Simulation summary

PET-OMAD-S (machine-learned potential) gives SnGeSi6 (P-42m) a volume per atom of 21.9 Å³/atom.

DFT (PBEsol) predicts that cobalt aluminum silicide (CoAl2Si2) (C2/m, monoclinic) has a volume per atom of 13.9 Å³/atom.

MACE-MPA-0+D3(BJ) (machine-learned potential) predicts that SrNbNO2 (I4cm, tetragonal) has a volume per atom of 13.4 Å³/atom.

PET-OMAD-S+D3(BJ) (machine-learned potential) predicts that Sb2Te3 (P-3m1) has a volume per atom of 30.1 Å³/atom. As measured, Sb2Te3 (R-3m) has a volume of 31.97 Å³/atom (302 K, diffraction).